formula; symmetry; system; theory; remark; result; experiment
GaCu2Ti; #194; -; hybrid DFT (HSE06); -; formation energy -0.20 eV/atom; -
ZrNb2C2; Immm; -; MS1; -; average volume per atom 14.1 Å3/atom; -
Al2NP; P3m1; at 3 GPa; DFT (r2SCAN); -; relative change in volume ΔV/V_0 -2.311 %; -
AlNaCs2Cl6; #225; -; DFT (r2SCAN); -; average volume per atom 27.3 Å3/atom; -
Al2Mg2S3Te2; #164; -; rev-vdW-DF2; -; "reciprocal of the direction-averaged inverse hole effective mass 0.344 m_e; VRH shear modulus G 21.12 GPa; Young's modulus (Voigt–Reuss–Hill average) 52.95 GPa; second-order elastic constant C11 87.36 GPa; second-order elastic constant C12 29.14 GPa"; -
TaBa2NO3; #63; -; hybrid DFT (HSE06); -; formation energy -2.56 eV/atom; -
HgZnAgI5; #1; -; r2SCAN+D3(BJ)-ATM; doubtful: it includes the strain energy of another functional's geometry; formation energy -0.64 eV/atom; -
Pt4Hf; #87; -; DFT (r2SCAN); -; near-Fermi-level density of states (DOS, window half-width ≈ 0.2 eV) 0.917 states/eV per atom; -
ordered Mg0.2Zn0.6Cd0.2Te; #1; -; DFT-LDA; doubtful: it includes the strain energy of another functional's geometry; formation energy -0.48 eV/atom; -
ordered HfTa0.5Nb0.5Ge; #71; +1.5% [001]/[010] shear strain; HSEsol+SOC; -; computed energy band gap 0.00 eV; -
NbTi2; Fd-3m; -; optB88-vdW; -; magnetic moment 0.47 μB per atom; -
Cu7Ga; Fm-3m; -; GFN1-xTB (tight binding); -; "VRH shear modulus G 19.43 GPa; Young's modulus (Voigt–Reuss–Hill average) 53.27 GPa; second-order elastic constant C11 86.72 GPa; second-order elastic constant C12 59.60 GPa; second-order elastic constant C44 24.74 GPa; polycrystalline Poisson's ratio ν (Hill average) 0.371"; -
Ga6ZrMg; #123; -; DFT (r2SCAN); -; electrical resistivity at 300 K 20.7 μΩ·cm; -
Nb3Rh; Pm-3n; -; DFT (PBEsol); -; average volume per atom 16.6 Å3/atom; volume = 16.73 Å³/atom (diffraction)
ZrVRu2; P4/mmm; -; DFT-LDA; without LO-TO splitting; highest optical phonon frequency at Γ 268 1/cm; -
Ru6WTa; #123; -; DFT (r2SCAN); -; average volume per atom 14.3 Å3/atom; -
Pd2TaP2; #164; keeping the ZrPd2P2 lattice; DFT (PBEsol); -; ρ_0λ along c 10.81 10⁻¹⁶ Ω m²; -
MnCr2Ta; #216; biaxial ε_∥ = +2.4%, (111) plane; rSCAN; -; computed energy band gap 0.00 eV; -
Pt2RhTa; #123; -; DFT (PBEsol); -; formation energy -0.70 eV/atom; -
NbLi3O4; #139; -; DFT (PBEsol); -; formation energy -2.44 eV/atom; -
ordered Si0.5Sn0.5; #187; -; DFT (r2SCAN); -; average volume per atom 27.1 Å3/atom; -
Zn2Hg2SSeTe2; Cmm2; -; DFT (PBEsol); -; "VRH shear modulus G 18.26 GPa; Young's modulus (Voigt–Reuss–Hill average) 49.09 GPa; polycrystalline Poisson's ratio ν (Hill average) 0.345; polycrystalline longitudinal elastic wave velocity v_l 3.355 km/s; isotropic aggregate V_S 1.634 km/s; θ_D from the mean sound velocity 181.6 K"; -
Hf3ZrCN3; Pm-3m; +0.8% biaxial strain in the (110) plane; DFT (r2SCAN); -; "mass density 11.71 g/cm^3; average nearest-neighbor distance ⟨d_NN⟩ 2.289 Å; shortest Hf–X distance (X in the first shell) 2.289 Å; maximum first-shell bond length around hafnium 2.303 Å; out-of-plane strain ε_⊥ for the (110) orientation -0.452 %"; -
ordered Ga0.125Al0.875N; #65; biaxial ε_∥ = -1%, (001) plane; PET-OMat-S (machine-learned potential); -; average volume per atom 8.5 Å3/atom; -